| Compound | Symmetry | System | Functional | Calculated band gap [eV] | experimental value |
|---|---|---|---|---|---|
| Mn6N (manganese nitride) | P-31m | -0.8% biaxial strain in the (0001) plane | GGA-PBEsol | 0.00 | - |
| Ga3InPSb3 | Pmm2 | - | r2SCAN+D3(BJ) | 0.48 | - |
| Sc2NbAlC (scandium niobium aluminum carbide) | P4/mmm | - | GGA-PBEsol | 0.00 | - |
| intermetallic Ti2ZnAl3 | R-3m | - | HSE | 0.00 | - |
| rhombohedral tungsten disulphide | - | +1% uniaxial strain along [11-20], other dimensions held | r2SCAN0 | 2.24 | unstrained WS2 (3R, R3m): optical gap = 2.07 eV |
| YV2Ga2 | I4/mmm | - | HISS | 0.00 | - |
| intermetallic SrIrCuZn | R3m | - | HSEsol | 0.00 | - |
| RuW2N3 (ruthenium tungsten nitride) | R32 | - | HSE | 0.00 | - |
| BeZn2CdTe4 (beryllium zinc cadmium telluride) | P-42m | - | HSE | 2.24 | - |
| Cu2Al | Cmc21 | - | r²SCAN | 0.00 | - |
| Zn2LiNaK2Se4 | C222 | on the lattice of K2NaLiZn2Te4 | HSE | 2.00 | - |
| Li6InSn | P-6m2 | on the lattice of Mg6InSn | r2SCAN+D3(BJ) | 0.00 | - |
| TlMgInCl6 (thallium magnesium indium chloride) | P312 | - | HSE | 4.61 | - |
| intermetallic V2FePd5 | I4/mmm | on the lattice of Co2FePd5 | HSEsol | 0.00 | - |
| A15 trichromium silicide | - | -3% biaxial strain in the (111) plane, other dimensions held | GGA-PBEsol | 0.00 | unstrained Cr3Si (A15, Pm-3n): band gap = 0 eV (metallic, no gap) |
| WNb5C6 (tungsten niobium carbide) | P-6m2 | - | OFR2 | 0.00 | - |
| intermetallic ZnAg3 | Pmmm | - | HSE | 0.00 | - |
| HfOSe | P4/nmm | on the lattice of HfOS | HSE | 1.17 | - |
| WNi2Pt2 | C2/m | - | HSE | 0.00 | - |
| HfTeSe | C2/m | at 4 GPa | HSEsol | 0.00 | - |
| Sr5Mg3Ge4 | P-43m | - | HSE | 1.04 | - |
| Ti3C | R-3c | on the lattice of Ti3O | WC | 0.00 | - |
| Cs2LiGaCl6 (cesium lithium gallium chloride) | Fm-3m | at 1 GPa | HSE12s | 4.28 | - |
| wurtzite ZnTe | P63mc | +2.25% shear strain between [0001] and [1-100] | evGW0@r2SCAN | 2.58 | ZnTe (P63mc): band gap = 2.3 eV (nanostructure, micro-photoluminescence of single nanowires at room temperature) |